14H-CSi, -1.6% uniaxial strain along [1-100] / PBEsol / reciprocal of the direction-averaged inverse hole effective mass 0.700 m₀ / elastic strain energy 3.905 meV atom⁻¹ / σ (uniaxial, tension positive) -7.515 GPa [experimental value: unstrained CSi (α, P63mc): hole mass = 1 m_e (weighted average)]
Ni2GeSi [P21/m], +0.8% biaxial strain in the (100) plane / PBEsol (remark: doubtful) / elastic strain energy 0.977 meV atom⁻¹
orthorhombic CsMnSnO4 (cesium manganese tin oxide) [Pna2_1] / r2SCAN / largest on-site spin moment 3.620 μB
trigonal Ga5AlP6 (gallium aluminum phosphide) [P3m1], +1% biaxial strain in the (0001) plane / HSE06@PBE / calculated band gap 2.0 eV
Cu / PBE / elastic stiffness coefficient c44 81.33 GPa [experimental value: C44 = 75 GPa (from elastic measurements)]
orthorhombic YBa2Cu3O7 (yttrium barium copper oxide) [Pmmm] / PBEsol / unit-cell parameter a 3.802 Å / b 3.879 Å / unit-cell edge length c 11.52 Å / ρ 6.510 g/cm^3 / mean NN distance 2.077 Å [experimental value: a = 3.812, b = 3.881, c = 11.63 Å (diffraction, on the paper's own axes), density = 6.37 g/cm³ (theoretical density of ideal crystal)]
rhombohedral Bi2FeAlO6 (bismuth iron aluminum oxide) [R-3], +2% biaxial strain in the (0001) plane, other dimensions held / PBE / mean NN distance 2.064 Å / shortest center-to-vertex distance in the O coordination polyhedron 1.959 Å / longest O bond length in the first coordination shell 2.104 Å
hexagonal Mn-Ir compound Mn3Ir [P6_3/mmc], -0.8% biaxial strain in the (11-20) plane / PBEsol / average volume per atom 11 Å³/atom